1. InLaF6 (#225), biaxially strained by +1% in the (001) plane: HSE06 (remark: without LO-TO splitting) highest Γ-point phonon frequency 573 cm-1
2. Al4InAs4P (#160): PET-MAD-S 1.6+D3(BJ) (machine-learned potential) (remark: without LO-TO splitting) highest Γ-point phonon frequency 444 cm-1
3. Cd4BeSe3Te2 (#44): HSE06 (remark: without LO-TO splitting) highest Γ-point phonon frequency 444 cm-1
4. MgInBr2Cl (P4/mmm), +3% uniaxial strain along [110]: LDA (remark: without LO-TO splitting) highest Γ-point phonon frequency 378 cm-1
5. ScYSrTe4 (#10), biaxially strained by +0.8% in the (001) plane: r2SCAN (remark: without LO-TO splitting) highest Γ-point phonon frequency 220 cm-1
6. elpasolite cesium sodium indium chloride: r2SCAN (remark: without LO-TO splitting) highest Γ-point phonon frequency 288 cm-1; vs expt.: highest zone-centre phonon = 292 cm⁻¹ (powder, Raman spectroscopy)
7. Cu2SrTe2 (#139), +1.2% strain applied along the [100] axis: rev-vdW-DF2 (remark: without LO-TO splitting) highest Γ-point phonon frequency 141 cm-1
8. Hg4Mg2Se5S (#8): r2SCAN (remark: without LO-TO splitting) highest Γ-point phonon frequency 340 cm-1
9. SnZn2GeN4 (#82), -0.5% strain applied along the [001] axis: PBEsol (remark: without LO-TO splitting) highest Γ-point phonon frequency 698 cm-1
10. HfCo2Si2 (#139), under +2.4% shear between [100] and [001]: PBEsol (remark: without LO-TO splitting) highest Γ-point phonon frequency 533 cm-1
11. orthorhombic platinum silicide, biaxially strained by +3% in the (100) plane: SevenNet-l3i5 (machine-learned potential) (remark: without LO-TO splitting) highest Γ-point phonon frequency 359 cm-1
12. IrLa6O12 (#148), +1.6% strain applied along the [0001] axis: HSE06 (remark: without LO-TO splitting) highest Γ-point phonon frequency 694 cm-1